DFT results

PET-MAD-S 1.6 (machine-learned potential) run on KSrRhF6 in P312 finished: volume = 17 Å³ per atom
HSEsol run on Mo2Pt3Ni in P-6m2 finished: elastic constant C44 = 95.76 GPa, Poisson's ratio (Hill average) = 0.427, longitudinal speed of sound in a polycrystal = 4.614 km/s, transverse speed of sound in a polycrystal = 1.649 km/s, elastic Debye temperature = 230.8 K
PET-OMAD-S (machine-learned potential) run on In3GaP3Bi in Pmm2 finished: volume = 26 Å³ per atom
r²SCAN+SOC run on BeCd3SeTe3 in Cm finished: hole mass (harmonic mean over directions) = 0.256 m_e
DFT (r2SCAN) run on Na3MnH6 in R-3, -2.4% biaxial strain in the (11-20) plane finished: volume = 10 Å³ per atom
DFT (LDA) run on NaAlSe2 in C2/c, (001) biaxial strain, ε = +0.8% (remark: doubtful: it relaxed to a cell whose proportions differ from the given one's by over 8%) finished: energy relative to the unstrained cell = 0.497 meV/atom, mean in-plane stress, positive in tension = 0.279 GPa
DFT (r2SCAN) run on Cu2SnS3 in Imm2, external pressure of 6 GPa finished: lowest optical phonon at the zone centre (negative if imaginary) = 58.55 cm⁻¹
hybrid DFT (HSE06) run on CoPt4Ni in P4/mmm, +1.5% strain applied along the [100] axis finished: computed band gap = 0.0 eV
PET-OMat-S (machine-learned potential) run on V2Pt3 in I4/mmm finished: formation energy = -0.5 eV per atom
hybrid DFT (HSE06) run on SrCuP in P63/mmc, in the BaCuP lattice (remark: doubtful) finished: computed band gap = 0.5 eV
optB86b-vdW run on Nb5Mo in Cmmm finished: density of states within about 0.2 eV of the Fermi level = 1.279 states/eV per atom
DFT-PBEsol run on BeZn4S5 in I-4m2, -1.2% biaxial strain in the (001) plane finished: energy relative to the unstrained cell = 1.742 meV/atom, mean in-plane stress, positive in tension = -1.298 GPa
hybrid DFT (HSE06) run on LaAgOS in Cmme finished: volume = 20 Å³ per atom [experiment: LaAgOS (P4/nmm): volume = 18.74 Å³/atom (diffraction)]
DFT (r2SCAN) run on Y2S2Se in Immm, +6.75% shear strain between [010] and [100] finished: energy relative to the unstrained cell = 11.36 meV/atom, shear stress = 1.952 GPa
r²SCAN+D3(BJ) run on NbSn3S8 in P-3m1, external pressure of 0.5 GPa finished: lowest optical phonon at the zone centre (negative if imaginary) = -71.64 cm⁻¹
PBEsol+D3(BJ) run on AuCN in R3m (remark: doubtful: it relaxed to a cell whose proportions differ from the given one's by over 8%; without LO-TO splitting) finished: highest zone-center phonon frequency = 2231 cm⁻¹ [experiment: AuCN (P6mm): highest zone-centre phonon = 2236 cm⁻¹ (powder, infrared spectroscopy)]
DFT-PBEsol run on chalcostibite CuSbS2, -1% strain applied along the [001] axis (remark: without LO-TO splitting) finished: highest zone-center phonon frequency = 344 cm⁻¹ [experiment: CuSbS2 (chalcostibite, Pnma): highest zone-centre phonon = 335 cm⁻¹ (film, Raman)]
SevenNet-0 (machine-learned potential) run on YLaPdCu in F-43m finished: volume = 23 Å³ per atom
SevenNet-0 (machine-learned potential) run on MgLi5 in P-62m finished: lowest optical phonon at the zone centre (negative if imaginary) = 108.5 cm⁻¹
DFT-PBEsol run on NaAg2InCl6 in R3 finished: shear modulus (Hill average) = 7.81 GPa, Young's modulus (Hill average) = 21.76 GPa, elastic constant C11 = 49.20 GPa, elastic constant C12 = 33.67 GPa, elastic constant C13 = 26.56 GPa
DFT (LDA) run on MoNi3 in Pmmm (remark: doubtful: it includes the strain energy of another functional's geometry) finished: energy relative to the I4/mmm structure = 72.82 meV/atom
MACE-MPA-0 (machine-learned potential) run on Ti3Ru4Cu in Pmmm finished: shear modulus (Hill average) = 109.3 GPa, Young's modulus (Hill average) = 281.8 GPa, Poisson's ratio (Hill average) = 0.288, longitudinal speed of sound in a polycrystal = 6.409 km/s, transverse speed of sound in a polycrystal = 3.495 km/s, elastic Debye temperature = 479.5 K
DFT-PBEsol run on chalcopyrite ZnSiP2 in I-42d, (100) biaxial strain, ε = -1% finished: volume = 18 Å³ per atom
DFT (LDA) run on Cs3Rb5Se4 in Pm (remark: doubtful: it includes the strain energy of another functional's geometry) finished: formation energy = -1.1 eV per atom